Formula & Space group & expt. & Functional & Calculated bandgap [eV] \\
\hline
ZrBrCl & No. 160 & - & DFT-HSE06 & 1.28 \\
YRe4B4 & No. 86 & - & DFT-r2SCAN & 0.00 \\
Li2Mg5Ni3O10 & No. 2 & - & DFT-HSE06 & 2.64 \\
Na2CdSiS4 & No. 31 & - & DFT-r2SCAN & 2.57 \\
Na2PtS2 & No. 36 & - & DD-r²SCANH with spin-orbit coupling & 2.67 \\
MnVF8 & No. 12 & - & r²SCAN+U+rVV10 & 0.31 \\
Li2HfTeO6 & No. 146 & band gap 3.98 eV (powder) & DD-r²SCANH with spin-orbit coupling & 6.55 \\
Ag2MgSnS4 & P-42m & - & DFT-HSE06 & 1.60 \\
Lu2TeO6 & No. 150 & - & r²SCAN+rVV10 & 3.82 \\
RbClO3 & No. 160 & - & DFT-HSE06 & 6.88 \\
Hg2ThF6 & No. 72 & - & DFT-HSE06 & 3.56 \\
Sr2YTaO6 & R-3 & Sr2YTaO6 (P21/c): band gap 4.7 eV (powder, diffuse reflectance) & DFT-HSE06 & 5.46 \\